PBEsol predicts that a neutral Ti-on-Ag antisite (TiAg) (site 2 of 2) in TiAg2K2Se4 in C222, #21 (36-atom simulation cell) has a calculated maximum bandgap in the neighbourhood of the Fermi energy of 0.849 eV and a calculated HOMO-LUMO energy gap ΔEHL of 0.304 eV.

HSE06 predicts that SnGe2N4 in I-42d has a calculated maximum bandgap in the neighbourhood of the Fermi energy of 2.495 eV and a calculated HOMO-LUMO energy gap ΔEHL of 2.495 eV.

rVV10 predicts that a neutral vacant Cl site (VCl) (2-fold site) in iron tetrachloride (FeCl4) in Cmmm, #65 (40-atom simulation cell) has a calculated maximum bandgap in the neighbourhood of the Fermi energy of 0.280 eV and a calculated HOMO-LUMO energy gap ΔEHL of 0.000 eV.

TASK gives a neutral vacant Se site (VSe) (site 3 of 3) in a sheet of ordered HfPtS1.5Se2.5 (36-atom simulation cell) a calculated maximum bandgap in the neighbourhood of the Fermi energy of 0.835 eV and a calculated HOMO-LUMO energy gap ΔEHL of 0.400 eV.

Experiment gives undoped InGaZnO4 (R-3m) a band gap of 3.27 eV (powder, optical gap). PBE0 predicts that Re at the Zn position (ReZn) in IGZO (InGaZnO4) in R3m, #160 (1 out of 4) has a calculated maximum bandgap in the neighbourhood of the Fermi energy of 2.677 eV and a calculated HOMO-LUMO energy gap ΔEHL of 0.000 eV.

r²SCANh predicts that Bi6O3GeS5 in Cm, #8 (close dopant pair) has a calculated maximum bandgap in the neighbourhood of the Fermi energy of 0.545 eV and a calculated HOMO-LUMO energy gap ΔEHL of 0.545 eV.

HSE06 predicts that a neutral O interstitial defect (O_{i}) in ZrTl4Te4 in C2/m, #12 (27-atom simulation cell) has a calculated maximum bandgap in the neighbourhood of the Fermi energy of 1.448 eV and a calculated HOMO-LUMO energy gap ΔEHL of 1.448 eV.

HISS predicts that Rb2KMnF6 in I4/m (remark: doubtful) has a calculated maximum bandgap in the neighbourhood of the Fermi energy of 5.003 eV.

HSE12 predicts that LaK2O6At in Fm-3m, #225 (remark: doubtful: the result may have an error that comes from the set-up or the analysis) has a calculated maximum bandgap in the neighbourhood of the Fermi energy of 3.825 eV.

In experiments on undoped Rb2TeI6 (P4/mnc), the optical gap is 1.46 eV (300 K, diffuse reflectance). DD-RSH-CAM gives a neutral Te vacancy in vacancy-ordered double perovskite Rb2TeI6 in P4/mnc (36-atom cell) (remark: doubtful: the cell, or its vacuum, may be too small for this result) a calculated maximum bandgap in the neighbourhood of the Fermi energy of 1.986 eV and a calculated HOMO-LUMO energy gap ΔEHL of 1.986 eV.

HSE06 gives a neutral vacant Se site (VSe) (site 1 of 7) in ordered CdS0.125Se0.875 in P3m1, #156 (48-atom simulation cell) a calculated maximum bandgap in the neighbourhood of the Fermi energy of 1.721 eV and a calculated HOMO-LUMO energy gap ΔEHL of 1.721 eV.

In experiments on undoped Ag2CO3 (monoclinic, P21/m), the band gap is 2.5 eV. HSE06 predicts that Ni at the C position (NiC) in silver carbonate (Ag2CO3) in P21/m, #11 (1 out of 6) (remark: doubtful) has a calculated maximum bandgap in the neighbourhood of the Fermi energy of 1.008 eV and a cell spin magnetic moment of 4 Bohr magnetons.

r²SCAN+D4 gives N substituting for O in BaP2O4H4 in Ccce (1 in 16) a calculated maximum bandgap in the neighbourhood of the Fermi energy of 3.391 eV and a calculated HOMO-LUMO energy gap ΔEHL of 1.458 eV.

SCAN0 predicts that NiLi2O3 in C2/m, #12 has a calculated maximum bandgap in the neighbourhood of the Fermi energy of 3.868 eV and a calculated HOMO-LUMO energy gap ΔEHL of 3.868 eV.

HSE06 gives a neutral vacant Ga site (VGa) (next to 3 P and 1 S) in Ga3In2P3S3 in Pm, #6 (33-atom simulation cell) (remark: doubtful) a calculated maximum bandgap in the neighbourhood of the Fermi energy of 0.709 eV, a cell spin magnetic moment of 0.500 Bohr magnetons and a maximum local spin moment of 0.144 Bohr magnetons.

PBEsol+D3(BJ) predicts that H4NI in P4/nmm, #129 has a calculated maximum bandgap in the neighbourhood of the Fermi energy of 3.659 eV and a calculated HOMO-LUMO energy gap ΔEHL of 3.659 eV.